1. HfZr2NbO8 (Pmm2), +3% uniaxial strain along [100]: DFT-PBEsol ΔE vs. the undeformed cell 7.504 meV atom⁻¹, σ (uniaxial, tension positive) 7.531 GPa
2. HfSSe, two-dimensional crystal, -0.5% biaxial strain in its plane: HSE06@PBE E_vac − E_VBM 6.07 eV
3. rhodochrosite (manganese(II) carbonate), spins alternating (10-10) planes: PBE+U (remark: doubtful: it includes the strain energy of another functional's geometry) ΔE vs. FM start -4.53 meV per Mn atom
4. Ge2SbScTe5 (P3m1), +1% uniaxial strain along [1-100]: rev-vdW-DF2 (remark: doubtful) CBM effective mass 0.17 m_e
5. MnHgS2 (Cm): DFT-PBE a 6.970 Å, lattice parameter b 4.091 Å, unit-cell parameter c 6.701 Å, crystallographic density D_x 5.556 g/cm^3, mean nearest-neighbour distance 2.436 Å, conventional unit-cell parameter β 90.63 degrees
6. B1 zirconium mononitride: DFT-PBEsol V/N 11.8 Å3/atom; vs experimental value: volume = 11.99 Å³/atom (diffraction)
7. Al2Ag2SeS3 (C2), -1.5% biaxial strain in the (001) plane: HSE06@PBE calculated min. direct gap 2.922 eV
8. CdHgS2 (P3m1): LDA (VWN) (remark: doubtful: the gap is so narrow that the bands may be crossed or inverted) calculated min. direct gap 0.056 eV
9. cubic CsPbF3 (Pm-3m): SevenNet-0 (machine-learned potential) V/N 23.5 Å3/atom; vs experimental value: volume = 22.12 Å³/atom (diffraction)
10. KLi2BN2 (I4/mmm), +1.5% biaxial strain in the (110) plane, other dimensions held: PET-MAD-S 1.6 (machine-learned potential) ΔE vs. the undeformed cell 2.453 meV atom⁻¹, mean in-plane normal stress in the tension-positive convention 2.212 GPa
11. ZnCaO2 (P3m1): DFT-HSE06 calculated energy gap 3.31 eV
12. Ag2ZnSiSe4 (I-4), +2% uniaxial strain along [100], other dimensions held: MACE-MPA-0 (machine-learned potential) ΔE vs. the undeformed cell 2.125 meV atom⁻¹, σ (uniaxial, tension positive) 1.353 GPa